Computed values

r2SCAN run on Ba2N2H (C2/c) finished: a-axis lattice constant = 14.18 Å, lattice constant b = 4.250 Å, c = 7.099 Å, mass density = 4.846 g/cc, mean nearest-neighbour distance = 2.118 Å, conventional unit-cell parameter β = 103.3 °
EV93 run on Ni2O6SbSc (#146) (remark: not the ground state) finished: magnetic moment = 0.40 μB/atom
r2SCAN run on BBaCu2P (#107) finished: formation energy per atom = -0.18 eV per atom
PBEsol run on PtZnZr (#63) finished: frequency of the lowest Γ-point optical mode (negative values denote imaginary frequencies) = 73.27 cm^-1, electron-phonon coupling constant λ = 0.724, mean free path l_e of conduction electrons at 300 K = 4.145 nm
vdW-DF3-opt2 run on O6Ru2Sr (#162), sheared by +1.5% between the [1-100] and [0001] axes (remark: without LO-TO splitting) finished: highest optical phonon frequency at Γ = 648 cm^-1 [experiment: unstrained O6Ru2Sr (layered hexagonal, Ru honeycomb, P-31m): highest zone-centre phonon = 632.5 cm⁻¹ (powder, 300 K, polarized Raman)]
r2SCAN run on rhombohedral potassium niobium oxide, biaxially strained by +0.5% in the (10-10) plane finished: calculated minimum vertical band gap = 3.587 eV
HSE06 run on Ba3In4N4Sr (#107) finished: mean atomic volume = 23.2 Å3/atom
PBEsol run on Ag3NaS4Sr2 (#8) finished: bulk elastic modulus = 58 GPa